Simulation summary

Formula & Space group & Case & Method & Result & measured \\
\hline
(001) tetragonal Br2 K2 O1 Rb2 surface & I4/mmm, no. 139 & film 8.6 angstroms in thickness & HISS & calculated smallest direct gap 2.852 eV & - \\
(010) monoclinic Ca2 O6 Pb1 Sn1 surface & P21/c, no. 14 & film 5.8 angstroms in thickness & r2SCAN & calculated smallest direct gap 1.711 eV & - \\
rhombohedral Ba1 Bi2 Li4 & R-3m, no. 166 & - & HSE06 & calculated smallest direct gap 1.200 eV; hole mass (harmonic mean over directions) 0.231 m_e & - \\
(001) aragonite CaCO3 surface & Pnma, no. 62 & film 4.0 angstroms in thickness & HISS & calculated smallest direct gap 6.279 eV & - \\
(001) cubic O2 Sn1 surface & Fd-3m, no. 227 & film 8.9 angstroms in thickness & PBEsol & calculated smallest direct gap 1.166 eV & bulk O2 Sn1 (rutile, P42/mnm): band gap = 3.5 eV \\
scheelite-type CaMoO4 & I41/a & (001) surface, 5.7 Å film & HSE06 & calculated smallest direct gap 5.115 eV & bulk CaMoO4 (I41/a): band gap = 3.87 eV (powder, optical band gap) \\
RbSr2TaO5 & Immm & (010) surface, 9.4 Å film & HSE03+SOC & calculated smallest direct gap 2.343 eV & - \\
(100) orthorhombic K1 Na2 P1 surface & Pmmn, no. 59 & film 9.8 angstroms in thickness & r²SCAN+rVV10 & calculated smallest direct gap 0.696 eV & - \\
(110) monoclinic Ca2 Ge3 O8 surface & C2/m, no. 12 & film 10.3 angstroms in thickness & HISS & calculated smallest direct gap 5.811 eV & - \\
rhombohedral Cl6 Lu1 Na3 & R-3, no. 148 & - & HSE06 & calculated smallest direct gap 6.873 eV & - \\
Ba2AuSb & Fm-3m & (110) surface, 8.6 Å film & HISS & calculated smallest direct gap 0.877 eV & - \\
trigonal Ga1 Hg1 I1 Te1 & P3m1, no. 156 & nanosheet, 1 layer thick & r²SCAN+rVV10 & calculated smallest direct gap 2.073 eV & - \\
(11-20) rhombohedral Ba2 Se1 Te1 surface & R-3m, no. 166 & film 19.0 angstroms in thickness & HSE06 & calculated smallest direct gap 2.269 eV & - \\
orthorhombic Se3 Sn2 Sr1 & Pmc21, no. 26 & - & HISS & calculated smallest direct gap 0.858 eV & - \\
(110) orthorhombic Hg1 S1 Se1 Zn1 surface & P2221, no. 17 & film 16.3 angstroms in thickness & HSE06 & calculated smallest direct gap 1.733 eV & - \\
(010) monoclinic Ge4 Si1 Sn1 surface & Cm, no. 8 & 8.2 Å thick hydrogen-passivated film & HSE06 & calculated smallest direct gap 1.714 eV; surface energy relative to the bulk and H2 molecules 0.256 J/m² & - \\